DFT results

Formula; Space group; Case; Functional; Remark; Result; experiment
TlSe-type In0.5Ga0.5Se(100) slab; -; t_film = 4.1 Å; PBEsol; -; ionisation energy 5.34 eV; -
NaCl-type HfC; -; -; PBEsol; -; DOS near EF (about ±0.4 eV) 0.135 states/eV per atom; -
Au2Ag3Cu2(100) slab; Cmmm; t_film = 10.2 Å; r2SCAN; -; surface energy per unit area 1.15 J/m2; -
La2Pd3ZnSn4; C222; -; rev-vdW-DF2; -; DOS near EF (about ±0.4 eV) 0.430 states/eV per atom; -
LiYW2O8; P2/c; -; HSE06; -; "length of lattice vector a 4.957 Å; unit-cell edge length b 5.968 Å; c 10.92 Å; cell angle beta (conventional cell) 114.5 deg"; a = 5.004 Å (single crystal, 300 K, single-crystal X-ray diffraction, on the paper's own axes)
BaCa3Ag4Se2Te2F4; I4mm; -; HSE06; -; "ρ 5.847 g/cm³; nearest-neighbor distance averaged over all atoms 2.608 Å; length of lattice vector a 5.937 Å; c 18.99 Å; avg. distance from Ba to its 4 NNs 2.694 Å; avg. distance from Ca to its 4 NNs 2.389 Å"; -
Sc6Sb3AsSe2(010) slab; C2/m; t_film = 17.7 Å; r²SCAN+D3(BJ); -; surface energy per unit area 1.18 J/m2; -
CsRbH2Br3Cl; C2; -; HSE06; -; mean atomic volume 33.2 Å3/atom; -
CrCu8(001) slab; I4/mmm; t_film = 7.3 Å; HSEsol; doubtful: it includes the strain energy of another functional's geometry; surface energy per unit area 1.59 J/m2; -
PtS2; -; neutral Pt_S center in a sheet, 36-atom supercell, S-rich conditions; PBEsol; -; formation energy E_f 3.59 eV; -
Sc4TiIn5; P4/mmm; -; r²SCAN+rVV10; -; net magnetization 0.27 Bohr magnetons per atom; -
Sr2TiO3F2; P4/nmm; -; PBEsol; -; "orientationally averaged effective hole mass (harmonic average) 1.463 m_e; Voigt–Reuss–Hill shear modulus 41.74 GPa; E_VRH 109.6 GPa; elastic stiffness coefficient c11 174.4 GPa; elastic stiffness coefficient c12 69.74 GPa"; -
HfNiSi; R-3m; Zr_Hf center (10-fold site), 8.33% Zr-doped; HSE06; doubtful: the cells may differ in a second way, such as a distortion that only some of them made, so their differences needn't come from the stated change; "theoretical largest spacing between adjacent energy levels near the Fermi level 0.289 eV; theoretical HOMO-LUMO energy gap ΔEHL 0.289 eV"; -
AuAlSe2; I-42d; -; r2SCAN; -; average electron effective mass 0.09 m_e; -
Y2CrAgC; P4/mmm; Mg_Ag center, site fraction 1/6; r2SCAN; -; "length of lattice vector a 5.035 Å; c 3.901 Å; average distance from the impurity site to the 22 nearest atoms 3.652 Å; volumetric strain based on volume per atom 0.809 %"; -
Zr3NbC2N2; R-3m; (11-20) surface, 8.1 Å film; r²SCAN+SOC; doubtful: it includes the strain energy of another functional's geometry; surface energy per unit area 3.07 J/m2; -
Ta3WCo6; P1; -; HSE06; -; theoretical energy gap 0.00 eV; -
W2Mo3N5; P-6m2; P substituting for N (site 1 of 3), 20% P; HSE06; -; DOS near EF (about ±0.4 eV) 0.462 states/eV per atom; -
PtZn3; -; (100)-oriented film, about 8 Å thick, with palladium in place of the outermost platinum; PBEsol; -; "nearest-neighbor distance averaged over all atoms 2.610 Å; out-of-plane distance between the outermost atoms 5.648 Å; first-neighbor distance from a substitutional site to the film's host atoms 2.546 Å"; -
BaPtGa(100) slab; P4/nmm; t_film = 6.9 Å; PBEsol; -; DOS near EF (about ±0.2 eV) 0.628 states/eV per atom; -
PbSnSSe; P21/m; (010) surface, 6.3 Å film; PBEsol; -; surface energy per unit area 0.47 J/m2; -
chalcopyrite-type ZnSiP2; -; -; HSE06; -; "theoretical largest spacing between adjacent energy levels near the Fermi level 2.028 eV; theoretical HOMO-LUMO energy gap ΔEHL 2.028 eV"; band gap 2.14 eV (124 K, pseudodirect or indirect, weak, E perpendicular to c, possibly defect-related, absorption)
TaMoSiC3; P3m1; Ge_C center (next to 3 Mo and 1 Ta), site fraction 1/12; PBEsol; -; substitutional energy 0.58 eV; -
PbSi2Ge2O9; Ama2; -; BEEF-vdW; doubtful: it includes the strain energy of another functional's geometry; formation energy per atom -2.04 eV per atom; -
Hg3Zn3S2Se4; P3m1; Al substituting for Zn (site 2 of 3), 1 in 12; r2SCAN; -; "length of lattice vector a 4.112 Å; c 20.61 Å; average distance from the impurity site to the 4 nearest atoms 2.448 Å; volumetric strain based on volume per atom 0.998 %"; -
Ru17PbB18; R3m; -; vdW-DF3-opt1; -; DOS near EF (about ±0.4 eV) 0.338 states/eV per atom; -
MgO; Ibam; S_O center (site 1 of 3), site fraction 1/24; SevenNet-0 (machine-learned potential); -; substitutional energy 4.15 eV; -
Sc4AgZn(101) slab; P4/mmm; t_film = 9.4 Å; r2SCAN; -; "nearest-neighbor distance averaged over all atoms 2.900 Å; geometric slab thickness excluding atomic radii 8.326 Å; shortest interatomic distance d_min 2.814 Å"; -
Ru5Pt3; Cmm2; -; optB88-vdW; -; DOS near EF (about ±0.4 eV) 1.216 states/eV per atom; -
CsRbO2Cl; Cm; -; LDA; -; DOS near EF (about ±0.2 eV) 1.838 states/eV per atom; -
Au5Ga2Sn2; P-1; -; r²SCAN+SOC; -; DOS near EF (about ±0.4 eV) 0.324 states/eV per atom; -
VNi3; Pmmn; -; LDA; doubtful: it includes the strain energy of another functional's geometry; formation energy per atom -0.27 eV per atom; -